Q: What does mBEEF give for PbHgCu$_2$S$_4$ (space group I$\bar{4}$2m, No. 121) ((001)-plane biaxial strain: +2%)?
A: The calculated E$_{gap}$ is 0.00 eV.

Q: What does r²SCANh give for AlSc$_5$YN$_7$ (space group R3m, No. 160) (uniaxial strain ε = -3% along [1$\bar{1}$00])?
A: The calculated E$_{gap}$ is 0.92 eV.

Task: estimate the PBEsol result for InZr$_2$N (space group P6$_3$/mmc, No. 194).
Answer: calculated E$_{gap}$ 0.00 eV

Q: What does DD-RSH-CAM give for InScY$_2$N$_4$ (space group I4/mmm, No. 139) (under 9 GPa pressure)?
A: The calculated E$_{gap}$ is 1.74 eV.

Task: estimate the optB88-vdW+U result for CuCdAlS3 (space group Cm).
Answer: calculated E$_{gap}$ 0.98 eV

Task: estimate the r2SCAN result for MgCdSeTe (space group Cc).
Answer: calculated E$_{gap}$ 1.97 eV

Q: What does HSE06 give for AlAgTe$_2$ (space group Pmn2$_1$, No. 31) (under biaxial strain of +1.6% in the (100) plane, other dimensions fixed)?
A: The calculated E$_{gap}$ is 0.58 eV.
Experimentally, unstrained AlAgTe2 (I-42d) has a band gap of 2.27 eV (300 K, room-temperature measurement quoted from Tell et al.).

Task: estimate the HSE06 result for TaBiBa$_2$O$_6$ (space group R$\bar{3}$, No. 148) (under 5 GPa pressure).
Answer: calculated E$_{gap}$ 3.50 eV
Experimentally, TaBiBa2O6 (R-3) has a band gap of 3.2 eV (film, 40 nm, optical absorption).

Q: What does HSE06 give for CaAg2Ga3 (space group P6/mmm)?
A: The calculated E$_{gap}$ is 0.00 eV.

Task: estimate the sX-LDA result for BiBa (space group C2/m, No. 12).
Answer: calculated E$_{gap}$ 0.00 eV

Q: What does PBE0 give for Ga$_2$In$_4$P$_3$As$_3$ (space group P3m1, No. 156) (under 4 GPa pressure)?
A: The calculated E$_{gap}$ is 1.74 eV.

Task: estimate the HSE06 result for PbNi$_3$ (space group Pm$\bar{3}$m, No. 221) (lattice parameters set to Pt$_3$Pb values).
Answer: calculated E$_{gap}$ 0.00 eV

Q: What does PBEsol give for ZrAuCu4 (space group P6/mmm)?
A: The calculated E$_{gap}$ is 0.00 eV.

Q: What does HSE12 give for Zr$_4$C$_3$N (space group P4/mmm, No. 123)?
A: The calculated E$_{gap}$ is 0.00 eV.

Task: estimate the HSE06 result for ZnBeSTe (space group R3m, No. 160).
Answer: calculated E$_{gap}$ 1.76 eV

Task: estimate the QSGW result for PdCaTe (space group F$\bar{4}$3m, No. 216).
Answer: calculated E$_{gap}$ 0.90 eV

Q: What does optPBE-vdW give for Sn3Ge8Pb (space group P3m1)?
A: The calculated E$_{gap}$ is 0.00 eV.

Q: What does DD-r²SCANH give for ZnCsSbBr$_4$Cl$_2$ (space group C2, No. 5)?
A: The calculated E$_{gap}$ is 4.99 eV.

Q: What does BEEF-vdW give for 1T-NbTe$_2$ (under 2 GPa pressure)?
A: The calculated E$_{gap}$ is 0.00 eV.
As measured, NbTe2 (C2/m) at ambient pressure has a band gap of 0 eV (a metal, no gap).

Task: estimate the BEEF-vdW result for anatase TiO2 (space group I41/amd).
Answer: calculated E$_{gap}$ 2.09 eV
In the lab, it shows an optical gap of 3.2 eV (the edge, not the first allowed direct transition, at room temperature, by optical absorption).

Q: What does HSE06 give for TaZrBa$_2$O$_6$ (space group Fm$\bar{3}$m, No. 225)?
A: The calculated E$_{gap}$ is 0.00 eV.

Task: estimate the PBEsol result for GaAlCu$_2$I$_8$ (space group C2, No. 5).
Answer: calculated E$_{gap}$ 1.72 eV

Task: estimate the DD-r²SCANH result for Y$_2$Si$_2$O$_7$ (space group C2/m, No. 12) (lattice parameters set to Sc$_2$Si$_2$O$_7$ values).
Answer: calculated E$_{gap}$ 8.69 eV

Q: What does PBEsol give for PdRuP (space group P4/nmm, No. 129)?
A: The calculated E$_{gap}$ is 0.00 eV.